Crystal & Symmetry & System & Theory & Remark & Result & observed \\
\hline
ordered CdSe$_{0.75}$Te$_{0.25}$ & P3m1, #156 & under uniaxial strain of +1.5% in the [0001] direction & GGA-PBEsol & - & softest optical mode frequency at q = 0 (negative if unstable) 24.73 cm⁻¹ & - \\
bronze-phase TiO$_{2}$ & - & under uniaxial strain of +3.6% in the [001] direction & GGA-PBE & - & electron band mass 1.70 mₑ & unstrained TiO2 (anatase, I41/amd): electron mass = 1 m_e (single crystal) \\
cubic perovskite AgTaO$_{3}$ & - & - & GW (G₀W₀@LDA) & - & calculated E$_{gap}$ 2.8 eV & - \\
LaTiAl$_{2}$O$_{6}$ & R32, #155 & - & PET-OMat-S (machine-learned potential) & - & softest optical mode frequency at q = 0 (negative if unstable) -222.6 cm⁻¹ & - \\
AlBN$_{2}$ & P3m1, #156 & ε$_{biax}$ = -3% in the (0001) plane & GGA-PBEsol & - & calculated E$_{g}$ (direct) 4.904 eV & - \\
MgGeSSe & R3m, #160 & - & GGA-PBE & - & elastic tensor component C$_{33}$ 88.06 GPa; elastic tensor component C$_{44}$ 25.68 GPa & - \\
GeHf$_{3}$O$_{8}$ & C2, #5 & - & HSE06@PBE & - & calculated E$_{gap}$ 6.1 eV & - \\
Cd$_{2}$ZnTe$_{3}$ & I$\bar{4}$m2, #119 & under uniaxial strain of -2% in the [001] direction & GGA-PBEsol & - & volume 32 A^3/atom & - \\
MnNiAl & P6$_{3}$/mmc, #194 & under uniaxial strain of +2% in the [1$\bar{1}$00] direction & WC & - & average DOS within approximately ±0.2 eV of the Fermi level 0.660 states/eV per atom; DOS spin polarization near E$_{F}$ -38.56 %; largest local spin magnetic moment μ$_{spin}$ 2.857 Bohr magnetons & - \\
Ba2ZrTiO6 & P4/mmm & -0.8% biaxial strain in the (100) plane & GGA-PBE & - & calculated E$_{gap}$ 2.3 eV & unstrained Ba2ZrTiO6 (alloy, Pm-3m): band gap = 3.3 eV (diffuse reflectance) \\
SbO$_{2}$ & P4$_{2}$/mnm, #136 & - & WC & - & average DOS within approximately ±0.2 eV of the Fermi level 0.320 states/eV per atom & - \\
ordered Cd$_{0.5}$Zn$_{0.5}$Te & P3m1, #156 & under uniaxial strain of -3% in the [11$\bar{2}$0] direction & GGA-PBE & - & volume 32 A^3/atom & - \\
KLaHf$_{2}$O$_{6}$ & I$\bar{4}$2m, #121 & under uniaxial strain of +3% in the [001] direction, other dimensions fixed & MACE-MPA-0+D3(BJ) (machine-learned potential) & - & strain-induced change in total energy 11.51 meV atom⁻¹; uniaxial stress (+ tensile, − compressive) 8.632 GPa & - \\
GeSb$_{2}$S$_{4}$ & I$\bar{4}$m2, #119 & constrained to the GeSb$_{2}$Se$_{4}$ lattice & GGA-PBEsol & - & mean nearest-neighbour distance 2.751 angstrom; mean first-shell distance at the S site 2.804 angstrom & - \\
O3-NaTiS$_{2}$ & R$\bar{3}$m, #166 & - & PW91 & - & magnetization M 0.2 μB/atom & - \\
GeSi7C8 & P3m1 & -0.75% uniaxial strain along [0001] & GGA-PBE & - & electron band mass 0.35 mₑ & - \\
Co$_{3}$Pd$_{3}$In$_{2}$Bi$_{2}$ & Pmm2, #25 & - & GGA-PBEsol & - & magnetization M 0.3 μB/atom & - \\
beta-NaFeO2-type ZnGeN$_{2}$ & - & under uniaxial strain of +3% in the [010] direction, other dimensions fixed & GGA-PBE & - & calculated E$_{gap}$ 1.5 eV & ZnGeN2 (Pna21): band gap = 3.4 eV (vapor-liquid-solid grown, photoluminescence) \\
BaSrTi$_{2}$O$_{6}$ & Cm, #8 & ε$_{biax}$ = -0.8% in the (010) plane & GGA-PBEsol & - & first-shell Ba bond distance (max.) 2.860 angstrom; out-of-plane strain ε$_{⊥}$ for the (010) orientation 0.443 % & - \\
Cs$_{2}$ZrBr$_{3}$I$_{3}$ & R3m, #160 & +3% equibiaxial strain in (0001), other strain components zero & GGA-PBEsol & doubtful & electron band mass 1.39 mₑ & - \\
Cr$_{9}$Ga$_{2}$Bi & Pmmm, #47 & - & GGA-PBE & - & largest local spin magnetic moment μ$_{spin}$ 0.000 Bohr magnetons & - \\
Ag$_{3}$VO$_{4}$ & P$\bar{1}$, #2 & ε$_{biax}$ = +3% in the (001) plane & HSE06 & - & calculated E$_{gap}$ 2.1 eV & - \\
Sr$_{2}$ZrRuO$_{6}$ & P4/mmm, #123 & - & r²SCAN & not the ground state & volume 13 A^3/atom & - \\
ScBiO$_{2}$Se & I4mm, #107 & - & GGA-PBE & - & ΔH$_{f}$ -1.9 eV per atom & - \\